{"compound": "potassium triiodide", "space_group": "#139", "system": "using the RbI3 cell parameters", "method": "PBEsol", "remark": "doubtful", "electronic density of states near the Fermi level (within about 0.2 eV) [states/eV per atom]": 0.688}
{"compound": "Li2Pt", "space_group": "#191", "observed": "volume = 13.46 Å³/atom (diffraction)", "method": "PBEsol", "volume per atom [Å3/atom]": 13.2}
{"compound": "Au2CuSn3", "space_group": "Cmc21", "system": "+2% biaxial strain in the (001) plane", "method": "PET-OMAD-S (machine-learned potential)", "E_strain [meV per atom]": 6.726, "average in-plane stress (tensile positive) [GPa]": 2.467}
{"compound": "TaNbS2Se2", "system": "atomically thin sheet, uniaxially strained by +2% along a shortest lattice vector, transverse dimensions unchanged", "method": "PBEsol", "vacuum work function [eV]": 5.03}
{"compound": "R-niobium pentoxide", "system": "ε_biax = -2% in the (001) plane", "method": "SevenNet-0 (machine-learned potential)", "E_strain [meV per atom]": 12.07, "average in-plane stress (tensile positive) [GPa]": -6.438}
{"compound": "AgCuS", "space_group": "Pnma", "observed": "AgCuS (Pmc21): volume = 17.58 Å³/atom (13 K, diffraction)", "method": "PET-OMAD-S+D3(BJ) (machine-learned potential)", "remark": "doubtful: it relaxed to a cell whose proportions differ from the given one's by over 8%", "volume per atom [Å3/atom]": 15.6}
{"compound": "InGaAlP3", "space_group": "#8", "system": "under 2 GPa pressure", "method": "PBE", "static dielectric constant": 12.3}
{"compound": "Hf2SnGeO8", "space_group": "Cmmm", "method": "mBJ", "CBM effective mass [m0]": 0.41}
{"compound": "Ge2Bi2Te5", "space_group": "#8", "system": "+2% equibiaxial strain in (100), other strain components zero", "method": "PBE", "nearest-neighbor distance averaged over all atoms [Å]": 2.875, "shortest Te–neighbor distance in the first coordination shell [Å]": 2.740, "distance from tellurium to the furthest atom in its first coordination sphere [Å]": 3.552}
{"compound": "tungsten disulfide", "space_group": "#194", "system": "ε_biax = +4.5% in the (0001) plane", "observed": "unstrained WS2 (P63/mmc): volume = 17.68 Å³/atom (diffraction)", "method": "GFN1-xTB (tight binding)", "volume per atom [Å3/atom]": 18.3}
{"compound": "CuCrTiSe4", "space_group": "#46", "method": "MACE-MPA-0 (machine-learned potential)", "remark": "doubtful", "arithmetic mean of the Voigt and Reuss shear moduli [GPa]": 24.43, "Hill Young's modulus EH [GPa]": 65.37, "polycrystalline Poisson's ratio ν (Hill average)": 0.338, "polycrystalline longitudinal elastic wave velocity vl [km/s]": 4.268, "polycrystalline shear wave velocity [km/s]": 2.111, "Debye temperature from elastic constants [K]": 256.8}
{"compound": "Zr2SSe3", "system": "sheet", "method": "RPBE", "EA [eV]": 4.99}